{"compound": "Ca5PdAu4", "space_group": "P4/mmm", "method": "DFT-PBEsol", "average volume per atom [A^3/atom]": 22.4}
{"compound": "RhAl", "space_group": "P213", "method": "DFT-PBEsol", "average volume per atom [A^3/atom]": 13.6}
{"compound": "Au5Zn4Ge", "space_group": "P4/mmm", "method": "PET-OMat-S (machine-learned potential)", "remark": "doubtful: it relaxed to a cell whose proportions differ from the given one's by over 8%", "average volume per atom [A^3/atom]": 16.8}
{"compound": "C6H4BCl3N2Se", "space_group": "C2/m", "system": "at 1.5 GPa", "lab value": "C6H4BCl3N2Se (C2/m) at ambient pressure: volume 14.43 Å³/atom (296 K, diffraction)", "method": "PET-OMAD-S+D3(BJ) (machine-learned potential)", "average volume per atom [A^3/atom]": 12.2}
{"compound": "Sn2HfGe3Se12", "space_group": "P1", "method": "DFT-PBEsol", "average volume per atom [A^3/atom]": 28.1}
{"compound": "V4N", "space_group": "Pm-3m", "method": "DFT-PBEsol", "average volume per atom [A^3/atom]": 11.7}
{"compound": "Ba2HfOS3", "space_group": "Immm", "method": "DFT (r2SCAN)", "average volume per atom [A^3/atom]": 24.1}
{"compound": "LuCu6S8", "space_group": "Fm-3m", "method": "DFT (r2SCAN)", "average volume per atom [A^3/atom]": 22.3}
{"compound": "Bi4As2Te3", "space_group": "P-3m1", "method": "r2SCAN+D3(BJ)", "average volume per atom [A^3/atom]": 31.2}
{"compound": "Cd2HfZrN4", "space_group": "Imma", "system": "ordered Imma structure with 46% unlike-atom pairs", "method": "DFT (r2SCAN)", "average volume per atom [A^3/atom]": 12.8}
{"compound": "ZrMoW", "space_group": "Imma", "method": "DFT-PBEsol", "average volume per atom [A^3/atom]": 18.0}
{"compound": "VCr5RhNi", "space_group": "Pmm2", "method": "PET-OMat-S (machine-learned potential)", "average volume per atom [A^3/atom]": 12.1}
{"compound": "CrCo8", "space_group": "I4/mmm", "system": "+0.8% uniaxial strain along [100]", "method": "SevenNet-0 (machine-learned potential)", "average volume per atom [A^3/atom]": 10.7}
{"compound": "TaP", "space_group": "I41md", "system": "+1.5% biaxial strain parallel to (100)", "method": "SCAN", "average volume per atom [A^3/atom]": 15.8}
{"compound": "orthorhombic MoGe2", "lab value": "volume 15.65 Å³/atom (diffraction)", "method": "DFT-PBEsol", "average volume per atom [A^3/atom]": 15.5}
{"compound": "COTe", "space_group": "R3m", "system": "P = 1 GPa", "method": "rVV10", "average volume per atom [A^3/atom]": 23.9}
{"compound": "C11H15AgCl2N2O2", "space_group": "P1", "method": "MACE-MPA-0+D3(BJ) (machine-learned potential)", "average volume per atom [A^3/atom]": 10.6}
{"compound": "MoSe2", "space_group": "R-3m", "method": "rev-vdW-DF2", "average volume per atom [A^3/atom]": 20.0}
{"compound": "RuNi4Al5", "space_group": "P3m1", "system": "P = 2 GPa", "method": "r2SCAN+rVV10", "average volume per atom [A^3/atom]": 12.6}
{"compound": "Mn3Co3Ni4", "space_group": "P3m1", "method": "DFT-PBEsol", "average volume per atom [A^3/atom]": 10.3}
{"compound": "Pd4In3Sn3", "space_group": "P2/c", "method": "DFT-PBEsol", "average volume per atom [A^3/atom]": 20.2}
{"compound": "Sc2Ti2MoAl3", "space_group": "I-4m2", "method": "DFT-PBEsol", "average volume per atom [A^3/atom]": 17.0}
{"compound": "Co3AgPd2Sb6", "space_group": "R-3", "method": "r2SCAN+rVV10", "average volume per atom [A^3/atom]": 18.7}
{"compound": "CO2", "space_group": "Pbcn", "lab value": "CO2 (Pa-3): volume 14.82 Å³/atom (150 K, diffraction)", "method": "r2SCAN+D3(BJ)", "average volume per atom [A^3/atom]": 14.3}
{"compound": "Cs2KVF7", "space_group": "P4/mbm", "method": "PBE+U", "average volume per atom [A^3/atom]": 20.6}
{"compound": "MoCoGe", "space_group": "Pnma", "method": "PET-MAD-S 1.6 (machine-learned potential)", "average volume per atom [A^3/atom]": 13.1}
{"compound": "ordered Ba0.5Sr0.5O2", "space_group": "C2/m", "system": "P = 12 GPa", "method": "DFT-PBEsol", "average volume per atom [A^3/atom]": 13.4}
{"compound": "Sr2CuO2I", "space_group": "R-3m", "method": "DFT (LDA)", "average volume per atom [A^3/atom]": 22.5}
{"compound": "CoVO4", "space_group": "Cmmm", "method": "PET-MAD-S 1.6 (machine-learned potential)", "average volume per atom [A^3/atom]": 9.0}
{"compound": "ordered Zr0.5Ti0.5O2", "space_group": "P2/c", "system": "-3% biaxial strain parallel to (010)", "method": "SevenNet-l3i5 (machine-learned potential)", "average volume per atom [A^3/atom]": 10.8}
{"compound": "In2Ga2ZnCuO8", "space_group": "Pm", "system": "ε_[010] = -2%, uniaxial", "method": "DFT (r2SCAN)", "average volume per atom [A^3/atom]": 11.6}
{"compound": "Zr2S", "space_group": "P63/mmc", "system": "P = 5 GPa", "method": "DFT (r2SCAN)", "average volume per atom [A^3/atom]": 19.7}